Calculated properties

ordered Mo0.5W0.5Co2Ni [Cmmm] was studied in HSE06, where its computed electronic band gap equals 0.00 eV.

LaCuO3 [Pm-3m] (at 8 GPa) was studied in HSE06, where its computed electronic band gap equals 0.00 eV.

Sr3Hf2S7 [I4/mmm] (on the lattice of Ba3Hf2S7) was studied in SCAN+rVV10, where its computed electronic band gap equals 0.97 eV.

Within r2SCAN+rVV10, CS2 (carbon bisulfide) [Cmce] (at 0.5 GPa) is found to have a computed electronic band gap of 3.00 eV.

Within SCAN, ordered Pt5Al0.5Ga0.5As [I4/mmm] (on the lattice of Ni10AlGaAs2) is found to have a computed electronic band gap of 0.00 eV.

Within HSE06, L12 TiPd3 (+1.2% biaxial strain in the (111) plane) is found to have a computed electronic band gap of 0.00 eV.

Au5Ni4 [C2/m] (no spin) was studied in LDA, where its computed electronic band gap equals 0.00 eV.

KSnAs [P6_3mc] (+2% biaxial strain in the (10-10) plane, other dimensions held) was studied in LDA, where its computed electronic band gap equals 0.36 eV. Experimentally, unstrained KSnAs (P63mc) has an optical gap of 0.65 eV (from a Tauc plot for an indirect gap, at an unstated temperature, by diffuse reflectance).

Within MS-B86bl, NiPdZn10 [Imm2] (+2.25% uniaxial strain along [010]) is found to have a computed electronic band gap of 0.00 eV.

Within TM, Pb2Cr3As2O2 [I-4m2] (-3% biaxial strain in the (001) plane, other dimensions held) is found to have a computed electronic band gap of 0.00 eV.

Y2CrMoCSi2 [Cm] was studied in r2SCAN, where its computed electronic band gap equals 0.00 eV.

ordered Sc2Te0.25S0.75 [I4mm] was studied in r2SCAN, where its computed electronic band gap equals 0.00 eV.